wurtzite GaP (P6$_{3}$mc), applied [1-100]–[11-20] shear of +3.38% by HSE06 => calculated E$_{g}$ (direct) 2.035 eV, directionally averaged hole effective mass (harmonic mean) 0.290 m0, strain energy 4.199 meV/atom, shear component of the stress tensor 1.966 GPa; vs experiment: GaP (P63mc): band gap = 2.19 eV (nanostructure, film, 10 K, photoluminescence excitation); unstrained GaP (F-43m): hole mass = 0.5 m_e (298 K)
V$_{2}$MoNi (P4/mmm), at p = 6 GPa by HSE12s => calculated electronic band gap 0.0 eV
Hf2NiSi3 (Fmmm) by MACE-MPA-0 (machine-learned potential) => average volume per atom 16 Å3/atom
Mo$_{3}$CrAl$_{2}$C$_{2}$ (P3m1) by r2SCAN => real part of the complex refractive index at 589 nm 2.916, real part of the complex refractive index at 193 nm 2.081, extinction coefficient at 193 nm 2.830
V$_{5}$Rh$_{6}$Ni (Immm), -2% uniaxial deformation along [100] by r²SCAN+rVV10 => calculated electronic band gap 0.0 eV
Ti6CuGa2 (P-62m) by r2SCAN => ρ 5.629 g/cm3, average distance from each atom to its closest neighbor 2.622 angstrom, lattice parameter along the a axis 7.292 angstrom, c-axis length 3.140 angstrom, mean distance d$_{avg}$ of the 6 nearest atoms from the Cu site 2.494 angstrom
LuZrFeGe$_{2}$ (C2/m) by HSE06 => average volume per atom 18 Å3/atom
Pd$_{8}$CuAgIn$_{6}$ (I4/mmm) by SOGGA => electronic density of states near the Fermi level (within about 0.4 eV) 0.361 states/eV per atom
IrCuMgGa (I-4m2) by PBEsol => electronic density of states near the Fermi level (within about 0.2 eV) 0.342 states/eV per atom, mean magnitude of the group velocity on the Fermi surface 6.981 10⁵ m/s
Cr$_{3}$Sn (Pm-3n) by PBEsol => bulk modulus B 218 GPa
In2Ti2O7 (C2/m), +1% biaxial strain in the (001) plane by r2SCAN => strain energy 1.610 meV/atom, mean in-plane stress (negative in compression) 2.071 GPa
Hf$_{4}$Pd$_{5}$In (P4/mmm) by r2SCAN => average volume per atom 18 Å3/atom
BaLaFeSnO$_{6}$ (Pc) by CAM-B3LYP (remark: not the ground state) => calculated electronic band gap 6.2 eV
Li$_{2}$RaGeSe$_{4}$ (I-42m) by DD-r²SCANH => calculated E$_{g}$ (direct) 2.943 eV
MoZn$_{12}$ (Im-3) by r²SCAN+rVV10 => average volume per atom 15 Å3/atom
AgSn$_{2}$Te$_{3}$ (Immm) by LAK => electronic density of states near the Fermi level (within about 0.2 eV) 0.362 states/eV per atom
LiZn2ScO4 (Ama2) by MACE-MPA-0 (machine-learned potential) => bulk modulus B 106 GPa
W$_{5}$Te$_{8}$ (C2/m), +1.5% strain along [001], no Poisson relaxation by r2SCAN => electronic density of states near the Fermi level (within about 0.4 eV) 0.540 states/eV per atom, strain energy 2.298 meV/atom, axial stress under uniaxial loading (tensile positive) 1.993 GPa
Ge3SeTe2 (Pmmn), +1.2% uniaxial strain along [100] by HSE06 => calculated E$_{g}$ (direct) 0.731 eV
Li$_{4}$YSc$_{3}$Te$_{8}$ (C2/m) by HSE06 => mean distance d$_{avg}$ of the 8 nearest atoms from the Y site 3.139 angstrom
Ba$_{2}$Ca$_{2}$Zn$_{2}$AsPBi$_{2}$ (Cm), at p = 6 GPa by PET-OMat-S+D3(BJ) (machine-learned potential) => average volume per atom 26 Å3/atom
LaYTa$_{2}$O$_{8}$ (C2), (001) in-plane biaxial strain of +1% by PBEsol => calculated electronic band gap 3.9 eV
TaMoCN (P3m1) by PET-OMat-S (machine-learned potential) => bulk modulus B 330 GPa
Ag$_{3}$BiSe$_{4}$ (Amm2) by PBEsol => average volume per atom 25 Å3/atom
ordered Mo$_{0.5}$W$_{0.5}$Pt$_{2}$ (C2/m), (100) in-plane biaxial strain of +0.8% by r2SCAN => electronic density of states near the Fermi level (within about 0.2 eV) 0.553 states/eV per atom, strain energy 3.559 meV/atom, mean in-plane stress (negative in compression) 4.622 GPa
K$_{2}$VI$_{5}$Br (I4mm) by PBEsol => average volume per atom 35 Å3/atom
ZrMn$_{6}$GaGe$_{5}$ (P-6m2) by PBEsol => net magnetic moment μ 0.9 Bohr magnetons per atom
Fe$_{6}$Co$_{5}$Ni (Immm) by PBEsol => electronic density of states near the Fermi level (within about 0.4 eV) 0.954 states/eV per atom, spin polarization near E$_{F}$ -66.60 %, Hill shear modulus 76.18 GPa, E$_{VRH}$ 204.6 GPa, maximum spin magnetic moment on a single atom 2.724 μ_B, Poisson's ratio (Hill) 0.343
Ni$_{3}$Si (Fm-3m) by HISS => electronic density of states near the Fermi level (within about 0.2 eV) 0.390 states/eV per atom, mean magnitude of the group velocity on the Fermi surface 7.894 10⁵ m/s
AsSe (P2$_{1}$/c), -2% uniaxial deformation along [010] by r²SCAN+D3(BJ) => directionally averaged hole effective mass (harmonic mean) 0.783 m0
TlCuCdS$_{2}$ (P2/c) by PBEsol (remark: without LO-TO splitting) => maximum zone-center phonon frequency (no LO-TO splitting) 408 cm-1
WRu$_{2}$Co (Pmm2) by SOGGA => average volume per atom 13 Å3/atom